Simulation summary

In the lab, IrAl (Pm-3m) shows a formation enthalpy of -185 kJ/mol, or -0.961 eV per atom (give or take 0.018, by direct synthesis calorimetry). When IrAl (space group No. 156) is calculated with rSCAN, the energy of formation is -0.44 eV per atom.

When CuAu3I4 (space group P-43m) is calculated with r²SCAN, the energy of formation is -0.09 eV per atom.

When MgCd3S4 (space group I-42m) is calculated with LDA (remark: doubtful: it includes the strain energy of another functional's geometry), the energy of formation is -0.88 eV per atom.

When Cs2ZrSe3 (space group No. 63) is calculated with r²SCAN, the energy of formation is -1.65 eV per atom.

When HgZn3S2Se2 (space group No. 6) is calculated with SOGGA, the energy of formation is -0.54 eV per atom.

We ran LDA on LaSnN (space group P4/nmm) and found that its energy of formation is -0.86 eV per atom.

We ran r²SCAN+D3(BJ)-ATM on SrNb2O6 (space group C2/m) and found that its energy of formation is -3.12 eV per atom.

We ran MACE-MPA-0 (machine-learned potential) on AgNiSn (space group No. 129) and found that its energy of formation is -0.04 eV per atom.

When ZrAlC2 (space group No. 123) is calculated with HSE06 (remark: doubtful: it includes the strain energy of another functional's geometry), the energy of formation is 0.02 eV per atom.

When WMoSi4 (space group P4/nmm) is calculated with r²SCAN, the energy of formation is -0.39 eV per atom.

We ran SCAN on LaAgCdAs2 (space group No. 156) and found that its energy of formation is -0.79 eV per atom.

When BeZn3S2Se2 (space group No. 6) is calculated with PBEsol, the energy of formation is -0.75 eV per atom.

We ran PET-OMat-S (machine-learned potential) on Sc2CuZn3 (space group No. 166) and found that its energy of formation is -0.33 eV per atom.

When W2GeSi3 (space group No. 99) is calculated with HSE06, the energy of formation is -0.25 eV per atom.

We ran PET-OMat-S (machine-learned potential) on CuAl2PS2 (space group No. 119) and found that its energy of formation is -0.74 eV per atom.

We ran HSE06 on Sc4As3Sb (space group No. 65) (remark: doubtful: it includes the strain energy of another functional's geometry) and found that its energy of formation is -1.46 eV per atom.